{"compound": "trigonal Cd₃MgSSe₃", "space_group": "P3m1", "system": "(0001)-plane biaxial strain: -4.5%, cell clamped out of plane", "method": "r2SCAN", "CBM effective mass [m_e]": 0.16}
{"compound": "cubic Cu₇Ge", "space_group": "Fm-3m", "method": "PET-OMat-S (machine-learned potential)", "lowest ω_opt(Γ) (< 0 if imaginary) [1/cm]": 94.02}
{"compound": "trigonal In₂CF₂", "space_group": "P-3m1", "method": "B1WC", "calculated smallest direct gap [eV]": 0.400}
{"compound": "MgFe2B2", "space_group": "I4/mmm", "method": "r2SCAN", "density of electronic states g(E) within roughly 0.4 eV on either side of the Fermi level [states/eV per atom]": 0.376, "maximum site-projected spin moment [Bohr magnetons]": 1.827, "orbital part of the moment on the most strongly magnetic element [Bohr magnetons]": 0.036}
{"compound": "orthorhombic Ni₃Ti", "space_group": "Pmmn", "method": "r2SCAN", "mean atomic volume [A^3/atom]": 11, "expt.": "Ni3Ti (P63/mmc): volume 11.67 Å³/atom (diffraction)"}
{"compound": "orthorhombic Pd₃Ag₅", "space_group": "Amm2", "method": "PBEsol", "mean atomic volume [A^3/atom]": 16}
{"compound": "ZrV3S5Te3", "space_group": "P3m1", "method": "r²SCAN+D3(BJ)", "density of electronic states g(E) within roughly 0.4 eV on either side of the Fermi level [states/eV per atom]": 0.408, "spin polarization near the Fermi level [%]": 26.08, "maximum site-projected spin moment [Bohr magnetons]": 1.258}
{"compound": "C5H10F6N2O4Se2", "space_group": "P21/c", "method": "SevenNet-0+D3(BJ) (machine-learned potential)", "remark": "without LO-TO splitting", "highest Γ-point phonon frequency [1/cm]": 3215}
{"compound": "monoclinic Fe₃CdN₄", "space_group": "Pc", "system": "lattice fixed to that of MnFe₃N₄", "method": "PBEsol", "density of electronic states g(E) within roughly 0.4 eV on either side of the Fermi level [states/eV per atom]": 0.553}
{"compound": "orthorhombic MgB₄", "space_group": "Pnma", "system": "under biaxial strain of +2.4% in the (100) plane", "method": "r2SCAN", "hole conductivity effective mass (directional harmonic mean) [m_e]": 0.328, "strain-induced change in total energy [meV/atom]": 11.14, "average in-plane stress (tensile positive) [GPa]": 8.239}
{"compound": "Mn2FeNi3", "space_group": "P4/mmm", "method": "MEAM (force field)", "remark": "without LO-TO splitting", "highest Γ-point phonon frequency [1/cm]": 270}
{"compound": "tetragonal In₃Pt₁₂Fe", "space_group": "P4/mmm", "method": "PBEsol", "density of electronic states g(E) within roughly 0.4 eV on either side of the Fermi level [states/eV per atom]": 0.709, "spin polarization near the Fermi level [%]": 0.42, "Voigt–Reuss–Hill shear modulus [GPa]": 76.83, "VRH-averaged elastic modulus E [GPa]": 207.8, "C11 [GPa]": 309.4, "C12 [GPa]": 200.5}